PET-OMAD-S (machine-learned potential) predicts that bcc Cr (at p = 4 GPa) has an average volume per atom of 10.9 A^3/atom. In experiments on Cr (Im-3m) at ambient pressure, the volume is 11.99 Å³/atom (diffraction). PBEsol gives TiGe$_{3}$ (I4/mmm) (at the lattice parameters of TiGa$_{3}$) an average nearest-neighbour interatomic distance of 2.648 Å and an avg. NN distance at the Ge site (12 neighbors) of 2.793 Å.